Computed values

body-centered cubic sodium, at a pressure of 4 GPa | LDA | average volume per atom 25 Å³/atom [expt.: Na (Im-3m) at ambient pressure: volume = 37.71 Å³/atom (5 K, diffraction)]
fcc iridium (space group Fm-3m), at a pressure of 5 GPa | rev-vdW-DF2 | average volume per atom 14 Å³/atom [expt.: Ir (Fm-3m) at ambient pressure: volume = 14.15 Å³/atom (diffraction)]
D022 titanium trialuminide (space group I4/mmm), +1.6% axial strain in the [001] direction | PBEsol | average volume per atom 16 Å³/atom
In4As3Sb (space group I-42m) | PET-OMAD-S (machine-learned potential) | average volume per atom 30 Å³/atom